CaFCl (#129) was studied in HSE06@PBE, where its calculated smallest direct gap equals 7.269 eV.
Within r2SCAN, Al$_{3}$InO$_{6}$ (#146) is found to have a calculated smallest direct gap of 4.558 eV.
NbGaRb$_{4}$F$_{12}$ (#164) (in the unit cell of Rb$_{4}$GaVF$_{12}$) was studied in HSE06, where its calculated smallest direct gap equals 5.188 eV.
Within PBE+D3(BJ), AuTeI (#14) ((010)-plane biaxial strain: -1.5%) is found to have a calculated smallest direct gap of 0.732 eV. Measurements on unstrained AuTeI (P21/c) find an optical gap of 0.9 eV (approximate value, spectral reflectance).
Within HSE06@PBE, GaInPAs (#6) ((100)-plane biaxial strain: +3%) (remark: doubtful: the gap is so narrow that the bands may be crossed or inverted) is found to have a calculated smallest direct gap of 0.131 eV.
layered hexagonal AlN (P63/mmc) (started as P63/mmc) was studied in HSE06+D3(BJ), where its calculated smallest direct gap equals 4.691 eV. Measurements on AlN (F-43m) find a smallest direct gap of 5.93 eV (film, spectroscopic ellipsometry).
Within GW (G₀W₀@PBE), Ge$_{3}$Si$_{5}$ (#8) is found to have a calculated smallest direct gap of 1.289 eV.
YLu3Ni4Sb4 (P-43m) (at 3 GPa) was studied in HSE03, where its calculated smallest direct gap equals 0.275 eV.
A nanosheet of Sc$_{2}$Ge$_{2}$Se$_{5}$ (both in-plane lattice constants changed by +2%) was studied in HSE06, where its calculated smallest direct gap equals 1.191 eV.
BaTi2O5 (C2/m) (+3% biaxial strain in the (001) plane) was studied in r2SCAN, where its calculated smallest direct gap equals 2.655 eV.
Within HSEsol, MoWO$_{4}$ (#187) ((0001)-plane biaxial strain: +2%) is found to have a calculated smallest direct gap of 1.962 eV.
Al$_{7}$GaN$_{8}$ (#8) was studied in PBEsol+D3(BJ), where its calculated smallest direct gap equals 3.793 eV.
Within PBEsol, Li$_{2}$GeO$_{3}$ (#36) is found to have a calculated smallest direct gap of 3.791 eV. As measured, it has an optical gap of 6.0 eV.
BePbSSe (#186) was studied in HSE06@PBE, where its calculated smallest direct gap equals 2.327 eV.
Within HSE06@PBE, Mg3GeO4 (Cm) is found to have a calculated smallest direct gap of 3.723 eV.
Within PBE0@PBE, CdS (#186) is found to have a calculated smallest direct gap of 2.827 eV. Experimentally, CdS (sphalerite, F-43m) has a band gap of 2.42 eV (298 K).
Within r2SCAN, hexagonal WSi2 (P6422) is found to have a calculated smallest direct gap of 0.806 eV.
Within MS2, YRb$_{2}$Te$_{2}$F (#65) is found to have a calculated smallest direct gap of 1.571 eV.
Within HSE03, Sc$_{2}$PbB$_{2}$S$_{7}$ (#155) is found to have a calculated smallest direct gap of 2.976 eV.
Within PBE+D3(BJ), Hg$_{4}$PbSe$_{5}$ (#44) is found to have a calculated smallest direct gap of 0.788 eV.
Within PBE+D3(BJ), SbScSe$_{2}$Te (#160) is found to have a calculated smallest direct gap of 0.622 eV.
Within HSE06@PBE, GeO$_{2}$ (#15) is found to have a calculated smallest direct gap of 4.865 eV. Experimentally, GeO2 (rutile, P42/mnm) has a band gap of 4.68 eV (10 K, optical absorption).
A nanosheet of GeSb$_{2}$Se$_{2}$Te$_{2}$ (uniaxial ΔL/L$_{0}$ = -2% along the in-plane direction orthogonal to a shortest lattice vector) was studied in HSE06@PBE, where its calculated smallest direct gap equals 1.029 eV.
A nanosheet of SbVC$_{2}$ (both in-plane lattice constants changed by -1.2%) was studied in PBEsol, where its calculated smallest direct gap equals 1.528 eV.
LiBeSb (P63mc) was studied in PBEsol, where its calculated smallest direct gap equals 1.206 eV.
A nanosheet of NbBiSn$_{2}$O$_{6}$ was studied in HSE06, where its calculated smallest direct gap equals 3.852 eV.
A nanosheet of SnGeSeTe was studied in PBEsol, where its calculated smallest direct gap equals 0.730 eV.
Within GLLB-SC, a nanosheet of MoWSe$_{4}$ is found to have a calculated smallest direct gap of 2.155 eV.
Within HSE06@PBE, α-BeO ((0001)-plane biaxial strain: +1%) is found to have a calculated smallest direct gap of 9.282 eV. When unstrained BeO (P63mc) is measured, the band gap is 10.6 eV.
Li$_{4}$NBr (#215) was studied in revPBE, where its calculated smallest direct gap equals 0.695 eV.
Within LDA, GeSi$_{3}$ (#10) (under uniaxial strain of -1% in the [100] direction) (remark: doubtful: the gap is so narrow that the bands may be crossed or inverted) is found to have a calculated smallest direct gap of 0.318 eV.
Ge3Hf3N8 (P-6) (at 10 GPa) was studied in PBEsol, where its calculated smallest direct gap equals 1.045 eV.